Computed values

| crystal | space group | case | method | remark | result | experimental value |
|---|---|---|---|---|---|---|
| AlB2-type MoB₂ | - | point defect O(B), site fraction 1/16 | optB88-vdW | doubtful: it includes the strain energy of another functional's geometry | substitution energy 0.85 eV | - |
| CaSc2CO2 | I4/mmm | - | r2SCAN | doubtful | hole mass (harmonic mean over directions) 0.471 m_e | - |
| IrPt3Ge2Si2 | Pm | - | PBE | - | lattice constant a 5.606 Å; lattice constant b 3.664 Å; lattice constant c 6.155 Å; β of the conventional cell 90.17 ° | - |
| orthorhombic Lu₂Al₂GeSi | #44 | (100) surface plane, 5.9 Å thick film | PBEsol | doubtful: the cell's symmetry or starting geometry may have kept it from a lower structure | surface energy 1.27 J/m² | - |
| tetragonal MnFeCo₆Pt₂Ni₆ | #121 | - | WC | - | magnetic moment 1.17 μB per atom | - |
| C16 Zr₂Rh | - | - | r2SCAN+SOC | doubtful: it includes the strain energy of another functional's geometry | formation energy -0.59 eV per atom | - |
| chalcopyrite CdGeAs2 | I-42d | - | r2SCAN | - | lattice constant a 5.984 Å; lattice constant c 11.31 Å; density 5.494 g/cm³; mean distance to the nearest neighbour 2.497 Å; shortest distance between two atoms 2.447 Å | a = 5.945, c = 11.215 Å (tetragonal chalcopyrite, high-resolution XRD), density = 5.6 g/cm³ (chalcopyrite, pycnometric) |
| monoclinic TaNbP₂ | #7 | - | r2SCAN | - | formation energy -1.07 eV per atom | - |
| trigonal Ge₂SbAuTe₅ | #156 | (112̄0) surface plane, 6.3 Å thick film | PBE | - | work function 4.41 eV | - |
| trigonal GeSiCSn | #156 | point defect B(C), doped with 25% boron, biaxially strained by -3% in the ordered crystal's own (0001) plane | PBEsol | - | lattice constant a 3.594 Å; lattice constant c 6.333 Å; mean distance from the doped site to its nearest neighbour 1.968 Å; change in volume per atom 1.294 % | - |
| orthorhombic ZnSiO₃ | #44 | point defect N(O) (site 3 of 4), site fraction 1/30 | r2SCAN | - | lattice constant a 2.735 Å; lattice constant b 10.90 Å; lattice constant c 5.863 Å; mean distance from the doped site to its 4 nearest neighbours 1.962 Å; change in volume per atom 0.392 % | - |
| triclinic Hf₂CN | #2 | point defect Ti(Hf) (next to 2 C and 4 N), site fraction 1/16 | r2SCAN | - | density of states within about 0.4 eV of the Fermi level 0.230 states/eV per atom | - |
| orthorhombic ZrVP | #62 | (100) surface plane, 9.8 Å thick film | r2SCAN | - | work function 4.63 eV | - |
| rhombohedral AgInSTe | #160 | (112̄0) surface plane, 4.0 Å thick film | PBEsol | - | surface energy 0.17 J/m² | - |
| trigonal In₂AlSb₃ | #156 | (112̄0) surface plane, 6.8 Å thick film | LDA | doubtful: it includes the strain energy of another functional's geometry | surface energy 0.61 J/m² | - |
| orthorhombic AlIn₃As₂Sb₂ | #42 | - | PET-OMAD-S+D3(BJ) (machine-learned potential) | - | volume 28.9 Å³ per atom | - |